First-principles data

Calculations on BaIn2O4 [P6322] with LDA yield a calculated band-gap energy of 1.3 eV. As measured, BaIn2O4 (monoclinic, P21/c) has a band gap of 2.8 eV (powder, diffuse reflectance).